Compound, Symmetry, System, measured, Theory, Average volume per atom [Å³/atom]
α-BeBr2, -, -1.2% uniaxial deformation along [001], unstrained BeBr2 (Ibam): volume 26.77 Å³/atom (diffraction), PBE+D3(BJ), 26.1
NiSi, F-43m, -, NiSi (Pnma): volume 12.15 Å³/atom (diffraction), GFN1-xTB (tight binding), 18.0
orthorhombic Si3C2Ge, #44, -, -, MACE-MPA-0 (machine-learned potential), 13.3
B2 MgAg, #221, at a pressure of 6 GPa, MgAg (Pm-3m) at ambient pressure: volume 16.85 Å³/atom (diffraction), vdW-DF-C09, 16.6
In2Ga3As5, Imm2, -1.6% biaxial strain in the (001) plane, -, PET-OMAD-S (machine-learned potential), 24.4
hexagonal EuYSi4N7, #186, -, -, PBE+U, 12.0
tetragonal BaTi2SnO6, #123, -, -, MACE-MPA-0+D3(BJ) (machine-learned potential), 12.5
trigonal SnGe7, #156, -, -, PET-OMAD-S (machine-learned potential), 24.2
monoclinic Ge2BiSbTeSe4, #8, -2.4% equibiaxial strain in (100), -, DFT-PBE, 28.6
trigonal FeCoPd, #156, -2% uniaxial deformation along [0001], -, EAM (force field), 12.6
Sc4In3YN8, Pm, -0.8% biaxial strain in the (001) plane, -, DFT-r2SCAN, 12.2
tetragonal BaSrHf2O6, #123, +2.4% uniaxial deformation along [001], -, PET-OMAD-S (machine-learned potential), 14.2